Q: What does GGA-PBEsol give for NaPuCO5 (space group P6_3/mmc, hexagonal) (+3.6% biaxial strain in (11-20), no Poisson relaxation)?
A: The average electron effective mass is 4.93 mₑ.

Q: What does r²SCAN give for Sr2MgSe3 (space group P-3m1, trigonal)?
A: The θ_D from elastic constants is 278.9 K.

Q: What does r²SCAN give for NbCr5 (space group Cmmm, orthorhombic)?
A: The volumetric mass density is 7.888 g/cm^3, the mean nearest-neighbour distance is 2.435 Å, the cell parameter a is 4.145 Å, the lattice parameter b is 12.30 Å, the lattice constant c is 2.914 Å and the average Nb-site bond length (8 nearest neighbors) is 2.570 Å.

Q: What does MVS give for CrCo2Ge (space group Fm-3m, cubic) ((110)-plane biaxial strain: -1.5%)?
A: The calculated energy gap is 0.00 eV.

Q: What does TASK give for SnIBr2 (space group C2/m)?
A: The direction-averaged hole mass m_h (harmonic mean) is 2.606 mₑ.

Experimentally, CsCoCl3 (P63/mmc) has a volume of 27.09 Å³/atom (diffraction).
Q: What does GGA-PBEsol give for cesium cobalt trichloride (space group P6_3/mmc, hexagonal)?
A: The cell volume per atom is 25.5 Å³ per atom.

Q: What does HSE give for Zr2Ti4FeAs2 (space group Amm2, orthorhombic) (lattice fixed to that of Hf4Zr2FeAs2)?
A: The calculated energy gap is 0.00 eV.

Task: estimate the GLLB-SC result for TeAsI (space group P2_1/m, monoclinic) ((100)-plane biaxial strain: +1.2%).
Answer: average electron effective mass 0.27 mₑ